Task: estimate the LDA result for rutile SnO2 (P42/mnm).
Answer: C33 430 GPa, C44 94.4 GPa and C66 205 GPa
Experiment gives it a C33 of 449.6 GPa (single crystal), a C44 of 103 GPa (single crystal, ultrasonic pulse superposition) and a C66 of 207.4 GPa (single crystal).